W2MoO9 [Cmmm, orthorhombic], +2% isotropic strain within the (010) plane
functional: PBE
ΔE vs. the undeformed cell: 16.41 meV atom⁻¹
avg. in-plane stress (+ = tension): 8.448 GPa

Ta3SnTe6 [P63/mcm]
functional: MACE-MPA-0 (machine-learned potential)
elastic tensor component C44: 16.70 GPa
Poisson's ratio from the Hill-averaged bulk and shear moduli: 0.239
aggregate compressional wave velocity VP: 2.808 km/s
aggregate shear-wave velocity VS: 1.645 km/s
ΘD (elastic): 175.4 K

SnGeO4 [Cmmm, orthorhombic], -2% isotropic strain within the (001) plane
functional: rigid-ion Morse (force field)
remark: without LO-TO splitting
ω_max(Γ): 966 1/cm

Hg [P6/mmm, hexagonal], uniaxial [0001] strain of -0.8%
functional: PBE
remark: doubtful
average DOS within approximately ±0.2 eV of the Fermi level: 0.146 states/eV per atom

SnSi4Ge5 [Cm, monoclinic], uniaxial [010] strain of -0.75%
functional: PBE
calculated direct gap Eg,dir: 0.580 eV

YAlN2 [P4/mmm, tetragonal], 3 GPa
functional: PET-OMAD-S (machine-learned potential)
bulk modulus: 192 GPa

beta-BiI [C2/m, monoclinic], uniaxial [100] strain of +1.5%
functional: PBE+D3(BJ)
lattice constant a: 14.78 Å
b: 4.354 Å
unit-cell edge length c: 10.47 Å
ρ_calc: 7.038 g/cm^3
average nearest-neighbor distance ⟨dNN⟩: 3.090 Å
shortest I–neighbor distance in the first coordination shell: 3.114 Å
experiment: BiI (C2/m): a = 14.213, b = 4.423, c = 19.939 Å (single crystal, 295 K, single-crystal X-ray diffraction, on the paper's own axes)

Pb2SSe [P4/mmm, tetragonal], uniaxial [001] strain of +2%
functional: MACE-MPA-0 (machine-learned potential)
ΔE vs. the undeformed cell: 3.305 meV atom⁻¹
applied uniaxial stress (σ > 0 for tension): 1.766 GPa

SnSi2CGe2 [I-4m2, tetragonal]
functional: RPBE
remark: doubtful
average DOS within approximately ±0.2 eV of the Fermi level: 0.282 states/eV per atom

WZrS2Te2 [P-6m2, hexagonal]
functional: LDA
ΔEf: -0.73 eV/atom

Eu2Mn5B4 [Fmmm, orthorhombic]
functional: PBE+U
largest local magnetic moment (spin contribution): 6.670 Bohr magnetons

Lu [P63/mmc, hexagonal]
functional: PET-OMat-S (machine-learned potential)
remark: without LO-TO splitting
ω_max(Γ): 114 1/cm

LaTiO2S [P4/mmm, tetragonal]
functional: MACE-MPA-0 (machine-learned potential)
lowest q = 0 optical phonon frequency ν_opt (minus sign if imaginary): -151.7 1/cm

W2SSe3, 2D form, +3% in-plane uniaxial strain perpendicular to the shortest lattice vector, other dimensions fixed
functional: r²SCAN
remark: doubtful
E_vac − E_VBM: 5.34 eV

MgZn2O3 [Cm, monoclinic]
functional: PBEsol
mean Mg-site bond distance (CN = 4): 1.967 Å

InGa2AlO6 [Cm, monoclinic]
functional: PBEsol+D3(BJ)
calculated electronic band gap: 2.17 eV

SiC [P3m1]
functional: PBEsol
ΔEf: -0.26 eV/atom
experiment: SiC (cubic, beta, F-43m): formation enthalpy -65.3 kJ/mol (298.15 K)

MgZnO2 [R-3m]
functional: PBE
energy per atom referenced to the Cm structure: 41.20 meV atom⁻¹

MgZn4S5 [R3m, rhombohedral], +3% isotropic strain within the (0001) plane
functional: LDA
mean atomic volume: 20.0 Å^3/atom

tungstenite (WS2) [P63/mmc, hexagonal]
functional: HSE06
calculated electronic band gap: 1.50 eV
experiment: band gap 1.4 eV (indirect, bulk)

Bi3SbTe6 [R3m, rhombohedral], +2% isotropic strain within the (0001) plane
functional: GFN1-xTB (tight binding)
ΔE vs. the undeformed cell: 4.239 meV atom⁻¹
avg. in-plane stress (+ = tension): 1.122 GPa

LaLuTaNbO8 [P2, monoclinic], +1% isotropic strain within the (010) plane
functional: r²SCAN
CBM effective mass: 2.94 mₑ

Ca2Mn2N [P4/mmm]
functional: PBE
magnetic moment: 0.00 μ_B/atom

Sr4AgCuO8 [C2/m, monoclinic], -4.5% biaxial strain parallel to (001), zero out-of-plane strain
functional: PBE
remark: doubtful
average DOS within approximately ±0.4 eV of the Fermi level: 0.272 states/eV per atom

PtRu2GaAl2 [Cmmm, orthorhombic]
functional: PBE
DOS at the Fermi level: 0.219 states/eV per atom

K2MoO4 [Fd-3m, cubic]
functional: HSE06@PBE
calculated electronic band gap: 6.44 eV

Zr4Co7Ge6 [Im-3m], +1% uniaxial strain along [001]
functional: MACE-MPA-0 (machine-learned potential)
ΔE vs. the undeformed cell: 0.942 meV atom⁻¹
applied uniaxial stress (σ > 0 for tension): 2.072 GPa

WMoS2Se2 [P-6m2, hexagonal], 2 GPa
functional: SevenNet-l3i5+D3(BJ) (machine-learned potential)
remark: without LO-TO splitting
ω_max(Γ): 453 1/cm

Zn3Bi2 [Pn-3m, cubic], 3 GPa
functional: PW91
remark: doubtful
average DOS within approximately ±0.2 eV of the Fermi level: 0.279 states/eV per atom

Ta3NbWMo3 [Cmm2], -0.5% biaxial strain in the (001) plane
functional: AM05
mean atomic volume: 16.2 Å^3/atom

LiCl [P63mc, hexagonal], -1.6% isotropic strain within the (0001) plane
functional: PBEsol
strain component in the direction normal to (0001): 1.725 %

NaPbI3 [Pm-3m]
functional: PBEsol
mean atomic volume: 47.7 Å^3/atom